rhombohedral Mg2Sc2Cu3 intermetallic in No. 166; rSCAN (remark: doubtful: it includes the strain energy of another functional's geometry); ΔE_f: -0.14 eV/atom
Al2BP3 in Imm2; PBEsol; ΔE_f: -0.38 eV/atom
Zr6CuGa in Pm-3; r²SCAN; ΔE_f: -0.18 eV/atom
tetragonal PtCu intermetallic in No. 129; LDA; ΔE_f: -0.08 eV/atom
orthorhombic Y2AgGa intermetallic in No. 38; PBEsol; ΔE_f: -0.48 eV/atom
monoclinic potassium indium gallium oxide K3In2GaO6 in No. 12; PBEsol; ΔE_f: -1.67 eV/atom
orthorhombic scandium zinc gallium oxide ScZnGaO4 in No. 74; BEEF-vdW; ΔE_f: -2.36 eV/atom
rhombohedral SrPtZn2 intermetallic in No. 160; vdW-DF (remark: doubtful: it includes the strain energy of another functional's geometry); ΔE_f: -0.67 eV/atom
rhombohedral ordered TlGaS0.5Se1.5 in No. 160; HSE06+D3(BJ) (remark: doubtful: it includes the strain energy of another functional's geometry); ΔE_f: -0.41 eV/atom
ScY2AlN4 in R-3m; SCAN (remark: doubtful: it includes the strain energy of another functional's geometry); ΔE_f: -1.79 eV/atom
tetragonal Sr2EuAl intermetallic in No. 99; HSE06; ΔE_f: -0.07 eV/atom
cubic potassium sodium titanium sulfide KNa3TiS4 in No. 215; PBEsol; ΔE_f: -1.22 eV/atom
rhombohedral cesium copper arsenide Cs3Cu3As2 in No. 166; PBEsol+D3; ΔE_f: -0.24 eV/atom
orthorhombic ZrNi5 intermetallic in No. 65; vdW-DF-cx (remark: doubtful: it includes the strain energy of another functional's geometry); ΔE_f: -0.28 eV/atom [experiment: ZrNi5 (F-43m): formation enthalpy = -210 kJ/mol]
orthorhombic Zr2AuZn intermetallic in No. 47; PBEsol; ΔE_f: -0.41 eV/atom
Cs3KS2 in P-4m2; vdW-DF; ΔE_f: -1.37 eV/atom
hexagonal lutetium silver oxide LuAgO2 in No. 194; mBEEF; ΔE_f: -2.50 eV/atom
cubic ZrZn intermetallic in No. 221; r²SCAN; ΔE_f: -0.33 eV/atom
rhombohedral ordered PbHf0.5Zr0.5O3 in No. 146; LDA (remark: doubtful: it includes the strain energy of another functional's geometry); ΔE_f: -2.75 eV/atom
rhombohedral RbAlC2O6 in No. 148; SevenNet-0 (machine-learned potential); ΔE_f: -1.97 eV/atom
triclinic ordered KSnTe0.5Se2.5 in No. 1; optB88-vdW (remark: doubtful: it includes the strain energy of another functional's geometry); ΔE_f: -0.62 eV/atom
cubic La3CoSn intermetallic in No. 221; r²SCAN; ΔE_f: -0.47 eV/atom
orthorhombic AuZn intermetallic in No. 62; LDA (remark: doubtful: it includes the strain energy of another functional's geometry); ΔE_f: -0.17 eV/atom [experiment: AuZn (Pm-3m): formation enthalpy = -46.1 kJ/mol (298 K)]
Pb2Sn4Se5Te in P3m1; SCAN (remark: doubtful: it includes the strain energy of another functional's geometry); ΔE_f: -0.41 eV/atom
tetragonal Hf2MoAg intermetallic in No. 123; TM; ΔE_f: -0.10 eV/atom
orthorhombic CrCo2 intermetallic in No. 71; MACE-MPA-0 (machine-learned potential); ΔE_f: 0.07 eV/atom
KZrSbO5 in C2/c; r2SCAN+D3(BJ)-ATM (remark: doubtful: it includes the strain energy of another functional's geometry); ΔE_f: -2.40 eV/atom
cubic yttrium rhodium telluride YRhTe in No. 216; r²SCAN; ΔE_f: -1.26 eV/atom
monoclinic Ga3AlNSbAs2 in No. 6; SOGGA11; ΔE_f: -0.13 eV/atom
orthorhombic cobalt iridium germanide CoIrGe2 in No. 26; SevenNet-l3i5 (machine-learned potential); ΔE_f: -0.28 eV/atom
Au2ZnSnSeTe3 in Cm; vdW-DF2; ΔE_f: -0.20 eV/atom
GaAl3N2Bi2 in Cmm2; r²SCAN; ΔE_f: -0.29 eV/atom